Crystal	Space group	Case	Method	Result	experiment
Co4HfZrSi4	Cmmm	+1.5% axial strain in the [010] direction	PBE	lattice constant a 5.261 Å; length of lattice vector b 9.780 Å; c lattice constant 5.260 Å; mass density 7.581 g/cc; average nearest-neighbor distance 2.374 Å; smallest first-neighbour distance of zirconium 2.884 Å	-
Hf3Zr2N5	R-3m	+3% uniaxial strain along [010]	PBE	lattice constant a 3.233 Å; c lattice constant 39.14 Å; mass density 10.89 g/cc; average nearest-neighbor distance 2.258 Å; smallest first-neighbour distance of hafnium 2.241 Å; distance from hafnium to the furthest atom in its first coordination sphere 2.298 Å	-
YVO3	Imma	-2% axial strain in the [010] direction	PBEsol	lattice constant a 5.384 Å; length of lattice vector b 7.529 Å; c lattice constant 5.394 Å; mass density 5.707 g/cc; average nearest-neighbor distance 2.016 Å; smallest first-neighbour distance of oxygen 1.965 Å	-
gallium nitride	-	-	PBE	lattice constant a 3.219 Å; c lattice constant 5.244 Å; mass density 5.909 g/cc; average nearest-neighbor distance 1.968 Å; smallest first-neighbour distance of nitrogen 1.968 Å; distance from nitrogen to the furthest atom in its first coordination sphere 1.976 Å	a = 3.189, c = 5.186 Å (wurtzite, quoted experimental value), density 6.15 g/cm³ (wurtzite, 300 K)
hexagonal WSi2	P6222	-3.6% biaxial strain in the (0001) plane	PBE	lattice constant a 4.446 Å; c lattice constant 6.826 Å; mass density 10.23 g/cc; average nearest-neighbor distance 2.537 Å; smallest first-neighbour distance of tungsten 2.557 Å; distance from tungsten to the furthest atom in its first coordination sphere 2.617 Å	unstrained WSi2 (CrSi2 type (C40), P6222): density 10.12 g/cm³ (X-ray density); unstrained WSi2 (hexagonal, P6222): a = 4.614, c = 6.414 Å
Si3Ge2Sn	P3m1	(0001) in-plane biaxial strain of +3.6%	PBEsol	lattice constant a 4.177 Å; c lattice constant 9.744 Å; mass density 3.928 g/cc; average nearest-neighbor distance 2.453 Å; smallest first-neighbour distance of silicon 2.406 Å; distance from silicon to the furthest atom in its first coordination sphere 2.604 Å	-
bismuth ferrite	R3m	under 8 GPa pressure	PBEsol	lattice constant a 5.325 Å; c lattice constant 6.669 Å; mass density 9.515 g/cc; average nearest-neighbor distance 1.965 Å; smallest first-neighbour distance of oxygen 1.880 Å; distance from oxygen to the furthest atom in its first coordination sphere 1.921 Å	BiFeO3 (R3c) at ambient pressure: density 8.31 g/cm³ (polycrystal, pycnometer)
SiGe5P8	Pm	-	r²SCAN	lattice constant a 9.845 Å; length of lattice vector b 3.749 Å; c lattice constant 9.892 Å; mass density 3.332 g/cc; average nearest-neighbor distance 2.297 Å; ∠(a, c) of the conventional cell 119.3 degrees	-
Cu3BiP2Cl2	Fmm2	at 3 GPa	PBE	lattice constant a 6.168 Å; length of lattice vector b 8.557 Å; c lattice constant 11.98 Å; mass density 5.591 g/cc; average nearest-neighbor distance 2.317 Å; average of the 2 shortest interatomic distances from the Bi site 2.790 Å	-
Mo3VTe8	P-6m2	(0001) in-plane biaxial strain of -1.5%	rev-vdW-DF2	lattice constant a 3.492 Å; c lattice constant 28.10 Å; mass density 7.607 g/cc; average nearest-neighbor distance 2.713 Å; smallest first-neighbour distance of molybdenum 2.723 Å; distance from molybdenum to the furthest atom in its first coordination sphere 2.724 Å	-
MnFePtNi	Pmmm	+1.5% axial strain in the [100] direction	PBE	lattice constant a 3.713 Å; length of lattice vector b 3.747 Å; c lattice constant 3.773 Å; mass density 11.53 g/cc; average nearest-neighbor distance 2.638 Å; smallest first-neighbour distance of iron 2.638 Å	-
EuZnP	P63/mmc	-	PBE+U	lattice constant a 4.182 Å; c lattice constant 17.41 Å	-